Simulation summary

Within DFT (r2SCAN), strontium titanium aluminum oxide (Sr3TiAl2O9) in #164 (ε_biax = +1% in the (0001) plane) (remark: without LO-TO splitting) is found to have a top optical phonon of 742 cm⁻¹.
lithium cadmium bromide (Li2CdBr4) in #111 was studied in DSH, where its calculated smallest direct gap equals 6.169 eV.
Y6Si3TeS2 in C2/m was studied in hybrid DFT (HSE06), where its energy of formation equals -1.45 eV per atom.
Within DFT (r2SCAN), Ag3PS4 in Pmn21 (+0.5% biaxial strain in the (100) plane) is found to have a volume of 21.6 Å³ per atom. When unstrained Ag3PS4 (Pmn21) is measured, the volume is 21.32 Å³/atom (diffraction).
Within r2SCAN+D4, Be4SO3 in #215 is found to have a mean electronic relative permittivity of 3.659, a long-wavelength refractive index (mean over directions) of 1.913 and a birefringence (extraordinary less ordinary index) of 0.000.
Within DFT (LDA), ordered AlP0.5Sb0.5 in #8 is found to have a volume of 24.1 Å³ per atom.
Within DFT-PBEsol, hafnium nickel silicide (HfNi2Si2) in #139 (fixed TiNi2Si2 cell) is found to have a density of states within about 0.2 eV of the Fermi level of 0.633 states/eV per atom.
Within GW (G0W0 from HSE06), Mg2CdZn3Te6 in P3m1 (+2.4% biaxial strain in the (0001) plane, other dimensions held) is found to have a calculated band gap of 2.37 eV.
Within hybrid DFT (HSE06), strontium iridium germanide (SrIrGe2) in #166 (ε_biax = +0.75% in the (0001) plane) (remark: without LO-TO splitting) is found to have a top optical phonon of 196 cm⁻¹.
Within DFT-PBEsol, the V-In compound V2In in #139 (-1.5% axial strain in the [001] direction) is found to have a density of states within about 0.2 eV of the Fermi level of 0.720 states/eV per atom, a mean Fermi velocity of 3.379 10⁵ m/s, a Drude plasma energy (mean over directions) of 4.054 eV, a Drude plasma energy (in the basal plane) of 4.737 eV, a Drude plasma energy (along c) of 2.106 eV and a resistivity times mean free path, ρλ (mean over directions) of 11.94 10⁻¹⁶ Ω m².
sodium silver zirconium sulfide (NaAg3ZrS4) in #215 was studied in DFT-PBEsol, where its static permittivity equals 7.2.
Within DFT (r2SCAN), the Sr-La compound SrLa in #164 is found to have a volume of 46.0 Å³ per atom.
CsSbO2 in C2/c was studied in DD-PBE0, where its calculated band gap equals 4.29 eV.
Within SevenNet-0 (machine-learned potential), SnCO2Cl in C2/m (remark: without LO-TO splitting) is found to have a top optical phonon of 1597 cm⁻¹.
KAgSO4 in #82 was studied in r2SCAN+D3(BJ), where its calculated smallest direct gap equals 3.544 eV.
Within WC, CaZnSSe in #115 (remark: doubtful: it includes the strain energy of another functional's geometry) is found to have an energy of formation of -1.20 eV per atom.